Computed values

Ga2O5Zn2 (R3m) | HSE06 | magnetization M: 0.00 μB/atom
Pt2Se3Tl (P-3m1) | r²SCAN+rVV10 | magnetization M: 0.00 μB/atom
LiO4SiV (Pnma), (010)-oriented surface, on: anion | r²SCAN+U | ΔE_H* (anion site): 0.05 eV
BaCaS3Zn (Pnma) | HSE06 | calculated minimum direct energy gap: 3.22 eV | D_calc: 3.74 g cm⁻³ | energy relative to competing phases: 20 meV/atom
Ni2V2O7 (nickel pyrovanadate) (P21/c) | r²SCAN+U | Li intercalation capacity: 79 mAh/g
AgAlP2S6 (C2) | r²SCAN+D4 | D_calc: 3.17 g cm⁻³ | energy relative to competing phases: -14 meV/atom
FeGa3 (P42/mnm) | r2SCAN | heat of formation: -0.10 eV atom⁻¹ [lab value: formation enthalpy -99.2 kJ/mol (powder, 298 K, direct synthesis calorimetry)]
CdCu2Se3SnTe (Cm) | r²SCAN+rVV10 | D_calc: 5.88 g cm⁻³ | energy relative to competing phases: 21 meV/atom | crystal binding energy relative to isolated atoms: 3.34 eV atom⁻¹